{"compound": "TaFeCo₄", "space_group": "F4̄3m, #216", "method": "DFT-PBEsol", "net spin moment [μ_B/atom]": 1.05}
{"compound": "Ta₄Ru₂CoCu", "space_group": "Amm2, #38", "method": "DFT-PBEsol", "net spin moment [μ_B/atom]": 0.00}
{"compound": "AsNiO3", "space_group": "Pnma", "method": "DFT-PBEsol", "remark": "not the ground state", "net spin moment [μ_B/atom]": 0.20}
{"compound": "KTlRuF6", "space_group": "F-43m", "method": "DFT-r2SCAN", "net spin moment [μ_B/atom]": 0.22}
{"compound": "CsIrF₆", "space_group": "R3̄m, #166", "system": "+1.5% [0001] uniaxial strain", "method": "DFT-r2SCAN", "net spin moment [μ_B/atom]": 0.25}
{"compound": "VMoCu₁₄", "space_group": "Imm2, #44", "system": "constrained to the VMoNi₁₄ lattice", "method": "DFT-PBEsol", "net spin moment [μ_B/atom]": 0.10}
{"compound": "C₄H₁₂CuN₂O₄", "space_group": "P2₁/c, #14", "system": "at 1 GPa", "method": "r2SCAN+D3(BJ)", "net spin moment [μ_B/atom]": 0.04}
{"compound": "CoZrO₃", "space_group": "R3̄, #148", "method": "DFT-PBEsol", "net spin moment [μ_B/atom]": 0.60}
{"compound": "HfCo2Sn", "space_group": "Pm-3m", "method": "DFT-PBEsol", "remark": "doubtful", "net spin moment [μ_B/atom]": 0.31, "lab value": "HfCo2Sn (Fm-3m): net moment 0.502 μB/atom (or 2.15 when corrected for impurity phases, extrapolated to 0 K, by SQUID magnetometry, on an arc-melted, annealed sample)"}
{"compound": "InMnGe", "space_group": "P4/nmm", "method": "DFT (LDA)", "net spin moment [μ_B/atom]": 0.62}
{"compound": "NiCu", "space_group": "P3m1, #156", "system": "at 2 GPa", "method": "DFT (LDA)", "net spin moment [μ_B/atom]": 0.18}
{"compound": "UCuC₂", "space_group": "P4/nmm, #129", "method": "DFT-r2SCAN", "net spin moment [μ_B/atom]": 0.29}